Calculated properties

DFT-LDA run on hexagonal MoSeTe (P6̄m2) finished: atomic volume = 21 Å^3/atom
r2SCAN meta-GGA run on α-Pb₃V₂O₈ finished: lattice constant a = 9.414 Å, unit-cell edge length b = 6.279 Å, lattice parameter c = 7.484 Å, mass density = 7.136 g/cm3, average nearest-neighbor distance ⟨d_NN⟩ = 1.878 Å, β (conventional cell) = 116.4 degrees; vs measured: a = 9.348 Å (diffraction, on the paper's own axes)
DFT-LDA run on monoclinic PtAg₂NiSi₄ (Pm), fixed PtPd₂NiSi₄ cell finished: electronic DOS in a window of about ±0.2 eV centered on the Fermi energy = 0.376 states/eV per atom
PET-OMat-S+D3(BJ) (machine-learned potential) run on monoclinic Sr₆Ru₂ZnO₁₂ (C2/m), at 6 GPa finished: atomic volume = 13 Å^3/atom
DFT (PBEsol) run on monoclinic GaAl₅Sb₃As₃ (Pm), uniaxial strain ∥ [001]: +1.5%, transverse dimensions constant finished: average nearest-neighbor distance ⟨d_NN⟩ = 2.541 Å, distance from gallium to the closest atom in its first coordination shell = 2.517 Å, largest Ga–ligand distance in the first coordination shell = 2.637 Å
PBE+U run on orthorhombic CsNaVO₃ (Cmcm) finished: maximum atom-resolved spin moment = 1.070 μ_B
DFT (PBE) run on monoclinic InGa₂AlP₄ (Pm), ε_[001] = -1%, uniaxial finished: m_h* (harmonic average over directions) = 0.268 m₀, E_strained − E_unstrained = 0.848 meV per atom, uniaxial stress (+ tensile, − compressive) = -1.161 GPa
MACE-MPA-0 (machine-learned potential) run on NbTi3O8 (C222), +0.5% biaxial strain in the (001) plane finished: E_strained − E_unstrained = 0.346 meV per atom, mean in-plane normal stress in the tension-positive convention = 0.892 GPa
DFT (PBEsol) run on orthorhombic MnCuPd₂ (Pmmm) (remark: not the ground state) finished: magnetization M = 1.1 Bohr magnetons per atom
BKS (force field) run on low cristobalite (SiO₂), ε_[100] = +2.4%, uniaxial finished: E_strained − E_unstrained = 1.501 meV per atom, uniaxial stress (+ tensile, − compressive) = 1.473 GPa
PET-MAD-S 1.6 (machine-learned potential) run on HfZr4N5 (R-3m), +1.5% uniaxial strain along [0001] finished: E_strained − E_unstrained = 2.081 meV per atom, uniaxial stress (+ tensile, − compressive) = 3.755 GPa
rev-vdW-DF2 run on trigonal PbReS₂Se₂ (P3m1), at 6 GPa finished: atomic volume = 20 Å^3/atom
SevenNet-0 (machine-learned potential) run on monoclinic ordered Ge₀.₂₅Si₀.₇₅ (P2/m), (100) biaxial strain, ε = -1.6% finished: E_strained − E_unstrained = 5.444 meV per atom, mean in-plane normal stress in the tension-positive convention = -2.628 GPa
DFT (PBEsol) run on hexagonal K₆MnO₄ (P6₃mc) finished: atomic volume = 19 Å^3/atom
GFN1-xTB (tight binding) run on W2Mo2SSe7 (Pm), +1.5% biaxial strain in the (001) plane (remark: doubtful: it relaxed to a cell whose proportions differ from the given one's by over 8%) finished: calculated E_gap = 0.9 eV
DFT (PBEsol) run on monoclinic Li₂WO₃ (C2/c), fixed Li₂CrO₃ cell finished: electronic DOS in a window of about ±0.4 eV centered on the Fermi energy = 0.247 states/eV per atom